DFT results

AlB2-type MgB2 [P6/mmm] | PBE | lattice constant a: 3.076 Å | lattice constant c: 3.514 Å | density: 2.648 g/cm³ | mean distance to the nearest neighbour: 2.017 Å | shortest distance from Mg to its first shell of neighbours: 2.498 Å | longest distance from Mg to its first shell of neighbours: 2.498 Å [experiment: a = 3.086, c = 3.524 Å (powder, 298 K, X-ray diffraction), density 2.6 g/cm³]
BaCrNO5 [Cm] | PBE+U | lattice constant a: 5.609 Å | lattice constant b: 15.83 Å | lattice constant c: 5.971 Å | β of the conventional cell: 92.90 °
InTe [I4/mcm], biaxial ε_∥ = +2%, (001) plane | PBEsol | lattice constant a: 8.499 Å | lattice constant c: 6.977 Å | density: 6.390 g/cm³ | mean distance to the nearest neighbour: 2.994 Å | shortest distance from Te to its first shell of neighbours: 2.829 Å | longest distance from Te to its first shell of neighbours: 2.829 Å [experiment: unstrained InTe (I4/mcm): density 6.29 g/cm³ (298 K); unstrained InTe (TlSe type, I4/mcm): a = 8.44, c = 7.13 Å]
Pt3ZrSi4 [Pm], biaxial ε_∥ = -1.5%, (001) plane | PBEsol | lattice constant a: 5.602 Å | lattice constant b: 3.570 Å | lattice constant c: 6.303 Å | density: 10.39 g/cm³ | mean distance to the nearest neighbour: 2.471 Å | shortest distance from Pt to its first shell of neighbours: 2.410 Å
Al3InPAs3 [Pm] | PBEsol | lattice constant a: 6.633 Å | lattice constant b: 4.038 Å | lattice constant c: 6.999 Å | density: 4.000 g/cm³ | mean distance to the nearest neighbour: 2.443 Å | β of the conventional cell: 90.08 °
Mn2CoAgSb2 [R3m], -3% uniaxial strain along [11-20] | PBE | lattice constant a: 4.307 Å | lattice constant c: 21.80 Å | density: 7.570 g/cm³ | mean distance to the nearest neighbour: 2.528 Å | shortest distance from Ag to its first shell of neighbours: 2.694 Å | longest distance from Ag to its first shell of neighbours: 2.871 Å
Sn2Ni3Sb2 [C2/m], biaxial ε_∥ = +1%, (100) plane | PBEsol | lattice constant a: 12.02 Å | lattice constant b: 4.059 Å | lattice constant c: 5.363 Å | density: 8.687 g/cm³ | mean distance to the nearest neighbour: 2.589 Å | shortest distance from Sb to its first shell of neighbours: 2.620 Å
Li2AgCl3 [Immm] | PBEsol | lattice constant a: 3.672 Å | lattice constant b: 5.237 Å | lattice constant c: 11.19 Å | density: 3.521 g/cm³ | mean distance to the nearest neighbour: 2.543 Å | shortest distance from Li to its first shell of neighbours: 2.505 Å
Ti3WS3Se5 [Pm], biaxial ε_∥ = +0.75%, (001) plane | PBE+D3(BJ) | lattice constant a: 5.871 Å | lattice constant b: 3.361 Å | lattice constant c: 12.09 Å | density: 5.697 g/cm³ | mean distance to the nearest neighbour: 2.463 Å | shortest distance from S to its first shell of neighbours: 2.399 Å
Hg2SSe [P-4m2] | PBEsol | lattice constant a: 4.253 Å | lattice constant c: 6.021 Å | density: 7.809 g/cm³ | mean distance to the nearest neighbour: 2.585 Å | shortest distance from Se to its first shell of neighbours: 2.649 Å | longest distance from Se to its first shell of neighbours: 2.649 Å
GeSi2O6 [C2], under uniaxial strain of +0.75% in the [001] direction | PBE | lattice constant a: 8.789 Å | lattice constant b: 4.999 Å | lattice constant c: 5.617 Å | density: 3.025 g/cm³ | mean distance to the nearest neighbour: 1.645 Å | shortest distance from Ge to its first shell of neighbours: 1.752 Å
cubic WO3 | PBE | lattice constant a: 3.821 Å | density: 6.899 g/cm³ | mean distance to the nearest neighbour: 1.911 Å [experiment: a = 3.772 Å (powder); WO3 (monoclinic, P21/c): density 7.2 g/cm³]
NiCoFe [Imm2], under uniaxial strain of +3% in the [010] direction | LDA | lattice constant a: 2.370 Å | lattice constant b: 3.585 Å | lattice constant c: 7.240 Å | density: 9.367 g/cm³ | mean distance to the nearest neighbour: 2.370 Å | shortest distance from Co to its first shell of neighbours: 2.370 Å
rock salt NaF, under 3 GPa pressure | r2SCAN | lattice constant a: 4.503 Å | density: 3.054 g/cm³ | mean distance to the nearest neighbour: 2.252 Å | shortest distance from F to its first shell of neighbours: 2.252 Å | longest distance from F to its first shell of neighbours: 2.252 Å | change in volume: -5.058 % [experiment: NaF (villiaumite, Fm-3m) at ambient pressure: density 2.8021 g/cm³ (X-ray); NaF (villiaumite, rock salt, Fm-3m) at ambient pressure: a = 4.634 Å (298 K, X-ray diffraction)]
rhombohedral perovskite NbKO3, under 2 GPa pressure | PBEsol | lattice constant a: 5.631 Å | lattice constant c: 6.911 Å | density: 4.725 g/cm³ | mean distance to the nearest neighbour: 2.074 Å | shortest distance from Nb to its first shell of neighbours: 1.906 Å | longest distance from Nb to its first shell of neighbours: 2.087 Å [experiment: NbKO3 (distorted perovskite, Amm2) at ambient pressure: density 4.62 g/cm³]
MoTaS3Se [P3m1], biaxial ε_∥ = +1%, (0001) plane | PBE+D3(BJ) | lattice constant a: 3.292 Å | lattice constant c: 12.10 Å | density: 6.612 g/cm³ | mean distance to the nearest neighbour: 2.462 Å | shortest distance from Ta to its first shell of neighbours: 2.465 Å | longest distance from Ta to its first shell of neighbours: 2.467 Å
MoTiSi2 [P21/m], under uniaxial strain of -2.4% in the [001] direction | PBEsol | lattice constant a: 4.855 Å | lattice constant b: 4.021 Å | lattice constant c: 5.758 Å | density: 5.909 g/cm³ | mean distance to the nearest neighbour: 2.507 Å | shortest distance from Mo to its first shell of neighbours: 2.515 Å
Mo3WS4Se4 [P3m1], biaxial ε_∥ = -2%, (0001) plane | r2SCAN+D3(BJ) | lattice constant a: 3.170 Å | lattice constant c: 25.56 Å | density: 6.838 g/cm³ | mean distance to the nearest neighbour: 2.443 Å | shortest distance from Mo to its first shell of neighbours: 2.392 Å | longest distance from Mo to its first shell of neighbours: 2.509 Å
TiHf2CN2 [I4mm], biaxial ε_∥ = -1%, (001) plane | PBEsol | lattice constant a: 3.122 Å | lattice constant c: 13.38 Å | density: 11.33 g/cm³ | mean distance to the nearest neighbour: 2.175 Å | shortest distance from Hf to its first shell of neighbours: 2.180 Å | longest distance from Hf to its first shell of neighbours: 2.361 Å
CrMoSr2O6 [P-1] | PBE+U | lattice constant a: 5.561 Å | lattice constant b: 5.581 Å | lattice constant c: 5.619 Å
Ti2CaBaO6 [P4/mmm] | PBEsol | lattice constant a: 3.918 Å | lattice constant c: 7.817 Å | density: 5.109 g/cm³ | mean distance to the nearest neighbour: 2.099 Å | shortest distance from Ti to its first shell of neighbours: 1.892 Å | longest distance from Ti to its first shell of neighbours: 2.017 Å
MoWN2Br2 [P-6m2] | PBE | lattice constant a: 3.066 Å | lattice constant c: 11.23 Å | density: 8.492 g/cm³ | mean distance to the nearest neighbour: 2.370 Å
Ni2BaAs2 [C2/m] | PBEsol | lattice constant a: 12.01 Å | lattice constant b: 4.111 Å | lattice constant c: 4.145 Å | density: 6.960 g/cm³ | mean distance to the nearest neighbour: 2.525 Å | β of the conventional cell: 109.4 °
TiB [Pnma], +0.5% biaxial strain in the (001) plane | LDA | lattice constant a: 6.041 Å | lattice constant b: 3.023 Å | lattice constant c: 4.483 Å | density: 4.760 g/cm³ | mean distance to the nearest neighbour: 2.058 Å | shortest distance from B to its first shell of neighbours: 1.793 Å [experiment: TiB (Pnma): a = 6.14, c = 4.57 Å (polycrystal, Debye-Scherrer X-ray powder diffraction, on the paper's own axes); unstrained TiB (Pnma): density 4.5 g/cm³]